TaNbO4 (Cmmm, orthorhombic), 6 GPa by SevenNet-0 (machine-learned potential) → volume 11.8 Å³ per atom
L12 NbZn3 by MACE-MPA-0 (machine-learned potential) → volume 15.3 Å³ per atom; vs observed: volume = 15.22 Å³/atom (diffraction)
Mo2PtAg (Pmm2, orthorhombic) by EAM (force field) → volume 16.7 Å³ per atom
rock-salt NbC (Fm-3m) by LAK → volume 11.5 Å³ per atom; vs observed: volume = 11.16 Å³/atom (diffraction)
ZrNi6Si6 (P6/mmm), -0.75% uniaxial strain along [0001] by PET-OMat-S (machine-learned potential) → volume 12.3 Å³ per atom
zinc telluride (P63mc, hexagonal), 2 GPa by PET-MAD-S 1.6+D3(BJ) (machine-learned potential) → volume 27.0 Å³ per atom; vs observed: ZnTe (F-43m) at ambient pressure: volume = 28.22 Å³/atom (diffraction)
HfTi3O8 (C222, orthorhombic) by PBE → volume 12.3 Å³ per atom
ScTaAl2 (Pmn21, orthorhombic), (001) plane strained biaxially by -1% by PBEsol → volume 18.2 Å³ per atom
InBP2 (P-4m2, tetragonal) by PBE → volume 18.1 Å³ per atom
VSiC2 (P3m1, trigonal) by PBE → volume 11.0 Å³ per atom
NaInTe2 (I4/mcm, tetragonal) by PET-MAD-S 1.6 (machine-learned potential) → volume 31.4 Å³ per atom; vs observed: volume = 31.53 Å³/atom (diffraction)
Li6NBr3 (I4/m, tetragonal) by CHGNet 0.3.0 (machine-learned potential) → volume 18.0 Å³ per atom; vs observed: Li6NBr3 (Fm-3m): volume = 17.59 Å³/atom (diffraction)
HfSnO4 (P21/m, monoclinic), (010) plane strained biaxially by +0.5% by PET-OMat-S (machine-learned potential) → volume 12.0 Å³ per atom
Cr2OSI2 (Pmm2, orthorhombic) by LDA → volume 21.8 Å³ per atom
ZnSiN2 (P-6m2) by r²SCAN+rVV10 → volume 11.4 Å³ per atom
Ga2AlN3 (P3m1, trigonal) by PBE+D3(BJ) → volume 11.5 Å³ per atom